First-principles data

compound	space group	case	theory	remark	result	experimental value
AuCo3Sn4	C2/m	-	revPBE	-	density of states within about 0.2 eV of the Fermi energy 0.605 states/eV per atom	-
TaWN<sub>2</sub>	P3m1	under biaxial strain of +3% in the (0001) plane	PBE	-	strain component in the direction normal to (0001) -2.791 %	-
ReMoS<sub>4</sub>	P-3m1	using the TaMoS<sub>4</sub> cell parameters	PBE	-	computed bandgap 0.00 eV	-
HfNbO8VZr	I-4	-	r²SCAN+D3(BJ)	-	highest spin moment of any atom 1.489 μ_B	-
NbWS<sub>4</sub>	-	nanosheet, ε<sub>biax</sub> = +0.8% in plane	r²SCAN	-	computed bandgap 0.00 eV	-
HgCd<sub>3</sub>S<sub>4</sub>	P3m1	using the HgZn<sub>3</sub>S<sub>4</sub> cell parameters	GLLB-SC	-	hole conductivity effective mass (directional harmonic mean) 0.380 m₀	-
Sr<sub>2</sub>Mn<sub>2</sub>O<sub>5</sub>	Pbam	under biaxial strain of +0.75% in the (010) plane	r²SCAN	not the ground state	magnetic moment per atom 0.89 μB/atom	-
PtFe	R-3m	+1.5% shear strain between [0001] and [1-100]	SevenNet-l3i5 (machine-learned potential)	-	total energy per atom referenced to zero strain 0.628 meV per atom; shear stress τ 0.920 GPa	-
Sb<sub>8</sub>Se<sub>3</sub>Te	P3m1	using the Bi<sub>8</sub>Se<sub>3</sub>Te cell parameters	r²SCAN	doubtful	density of states within about 0.4 eV of the Fermi energy 0.448 states/eV per atom	-
HfSi	Cmmm	using the TiSi cell parameters	MACE-MPA-0 (machine-learned potential)	-	lowest Γ-point phonon frequency excluding acoustic modes (imaginary reported as negative) 181.7 1/cm	-
Zn<sub>2</sub>STe	P3m1	-	PBE	-	hole conductivity effective mass (directional harmonic mean) 0.225 m₀	-
Ga<sub>2</sub>AlN<sub>3</sub>	Imm2	-	PET-OMat-S (machine-learned potential)	-	G<sub>VRH</sub> 112.9 GPa; VRH Young's modulus 278.9 GPa	-
NaCl-type RbBr	-	-	PBEsol	-	static dielectric constant κ 5.3	static permittivity = 4.83 (300 K)
Si2GeSn	P-4m2	-3% uniaxial strain along [001]	LDA	without LO-TO splitting	highest phonon wavenumber at q = 0 (without LO–TO splitting) 372 1/cm	-
In<sub>3</sub>Al<sub>2</sub>NP<sub>4</sub>	R3m	-	GFN1-xTB (tight binding)	-	C<sub>44</sub> 21.71 GPa	-
Hf<sub>2</sub>W<sub>3</sub>N<sub>5</sub>	I4/mmm	-	rSCAN	doubtful	density of states within about 0.2 eV of the Fermi energy 0.381 states/eV per atom	-
Pb2ZrTiO6	P4mm	-2% biaxial strain in the (100) plane	rev-vdW-DF2	-	mean atomic volume 13.5 A^3/atom	-
Rb3SbSe4	I-42m	-	PET-OMat-S (machine-learned potential)	-	C<sub>44</sub> 2.18 GPa; VRH Poisson's ratio 0.420; speed of sound (longitudinal, polycrystalline) 2.220 km s⁻¹; polycrystalline transverse sound velocity 0.822 km s⁻¹; θ<sub>D</sub>^el 76.06 K	-
corderoite (Hg<sub>3</sub>S<sub>2</sub>Cl<sub>2</sub>)	-	pressurized to 4 GPa	PBE+D3(BJ)	without LO-TO splitting	highest phonon wavenumber at q = 0 (without LO–TO splitting) 296 1/cm	-
CrNbN<sub>2</sub>	R-3m	pressurized to 5 GPa	PBE	-	density of states within about 0.2 eV of the Fermi energy 0.500 states/eV per atom; average Fermi velocity 4.959 10⁵ m/s; near-E<sub>F</sub> spin polarization -1.41 %; highest spin moment of any atom 2.010 μ_B	-
LiBaPrTeO<sub>6</sub>	F-43m	-	r²SCAN	-	mean atomic volume 12.6 A^3/atom	-
rock salt TiN	-	under biaxial strain of +1.5% in the (001) plane	PBE	-	density of states within about 0.2 eV of the Fermi energy 0.441 states/eV per atom; average Fermi velocity 6.795 10⁵ m/s; total energy per atom referenced to zero strain 7.805 meV per atom; half-trace of the in-plane stress tensor (compression negative) 8.756 GPa	-
In2AsSb	P3m1	at 4.5 GPa	AM05	without LO-TO splitting	highest phonon wavenumber at q = 0 (without LO–TO splitting) 223 1/cm	-
alpha-GeTe	R3m	under biaxial strain of -2.4% in the (10-10) plane	r²SCAN	without LO-TO splitting	highest phonon wavenumber at q = 0 (without LO–TO splitting) 163 1/cm	unstrained GeTe (rhombohedral ferroelectric, R3m): highest zone-centre phonon = 127 cm⁻¹ (Raman scattering)
MnCoPt<sub>3</sub>Pd<sub>3</sub>	P-4m2	-	PBE	-	calculated density 14.24 g cm⁻³; avg. NN distance r<sub>NN</sub> 2.743 Å; unit-cell parameter a 3.897 Å; cell length c 7.817 Å; average nearest-neighbor distance at the 12-coordinate Pd site 2.754 Å	-
HfTa3O8	Pmmm	-	PBEsol	-	calculated density 9.881 g cm⁻³; avg. NN distance r<sub>NN</sub> 2.021 Å; unit-cell parameter a 2.974 Å; b 6.895 Å; cell length c 6.962 Å; average nearest-neighbor distance at the 6-coordinate Ta site 2.049 Å	-
K<sub>2</sub>PtBr<sub>4</sub>	P4/mmm	-	PBEsol	doubtful	hole conductivity effective mass (directional harmonic mean) 3.349 m₀	-
CaMnFeP<sub>2</sub>	I-4m2	-	PBEsol	-	density of states within about 0.2 eV of the Fermi energy 0.850 states/eV per atom	-
HfZr<sub>3</sub>Nb<sub>2</sub>N<sub>6</sub>	P3m1	-	PET-OMat-S (machine-learned potential)	-	G<sub>VRH</sub> 121.8 GPa; VRH Young's modulus 314.6 GPa; C<sub>11</sub> 404.4 GPa; C<sub>12</sub> 159.5 GPa; C<sub>13</sub> 195.4 GPa; C<sub>33</sub> 357.2 GPa	-
In<sub>5</sub>GaAsP<sub>2</sub>Sb<sub>3</sub>	Pm	under +5.4% shear between [010] and [001]	PBEsol+D3(BJ)	-	computed bandgap 0.00 eV	-
BaAg<sub>2</sub>Se<sub>2</sub>	I4/mmm	-	PBEsol	-	G<sub>VRH</sub> 22.26 GPa; VRH Young's modulus 59.13 GPa; C<sub>11</sub> 96.45 GPa; C<sub>12</sub> 33.94 GPa; C<sub>13</sub> 41.18 GPa	-
LaHg<sub>2</sub>	P6/mmm	under biaxial strain of -2% in the (0001) plane	PET-OMat-S (machine-learned potential)	without LO-TO splitting	highest phonon wavenumber at q = 0 (without LO–TO splitting) 120 1/cm	-